First-principles data

monoclinic Co₄Ni₂Pt₃Cu (space group Cm, no. 8)
functional: PET-OMat-S (machine-learned potential)
mean atomic volume: 12.6 Å³ per atom

tetragonal Li₄PtO₄ (space group I4/m, no. 87)
functional: MACE-MPA-0 (machine-learned potential)
mean atomic volume: 10.9 Å³ per atom

Pd3Pt3NiSn (space group Amm2)
functional: SevenNet-0 (machine-learned potential)
mean atomic volume: 15.6 Å³ per atom

cubic Cu₃Ge (space group Pm3̄m, no. 221)
functional: PET-OMAD-S (machine-learned potential)
mean atomic volume: 12.2 Å³ per atom

SrBiO3 (space group R-3)
functional: HSE
mean atomic volume: 15.6 Å³ per atom
measured: SrBiO3 (P21/c): volume 15.38 Å³/atom (diffraction)

tetragonal Na₂BrCl (space group P4/mmm, no. 123)
functional: DFT-LDA
mean atomic volume: 22.8 Å³ per atom

monoclinic La₈Al₂Sb₂SeS₃ (space group C2/m, no. 12)
functional: HSE
mean atomic volume: 29.8 Å³ per atom

tetragonal Zr₅Zn₄Ga (space group P4/mmm, no. 123)
functional: PET-MAD-S 1.6 (machine-learned potential)
mean atomic volume: 18.4 Å³ per atom

monoclinic VH₄O₂Cl₂ (space group C2/m, no. 12)
functional: AM05
remark: not the ground state
mean atomic volume: 12.6 Å³ per atom

triclinic InGa₃Al₄SbAs₇ (space group P1, no. 1)
functional: HSE
mean atomic volume: 24.3 Å³ per atom

cubic Sc₃Sn (space group Pm3̄m, no. 221)
functional: GGA-PBEsol
mean atomic volume: 22.0 Å³ per atom

orthorhombic Pb₈Mg₂TeS₅Se₄ (space group Amm2, no. 38)
functional: r²SCAN
mean atomic volume: 27.3 Å³ per atom

AuCu8 (space group I4/mmm)
functional: PET-OMAD-S (machine-learned potential)
mean atomic volume: 12.0 Å³ per atom

monoclinic Cu₂GaBS₄ (space group C2, no. 5)
functional: GGA-PBEsol
remark: doubtful: it relaxed to a cell whose proportions differ from the given one's by over 8%
mean atomic volume: 16.1 Å³ per atom

monoclinic Ca₃Tl₄Al₂ (space group C2/m, no. 12)
functional: WC
mean atomic volume: 25.5 Å³ per atom

monoclinic Au₉Cu (space group P2/m, no. 10)
functional: PET-OMat-S (machine-learned potential)
remark: doubtful
mean atomic volume: 17.4 Å³ per atom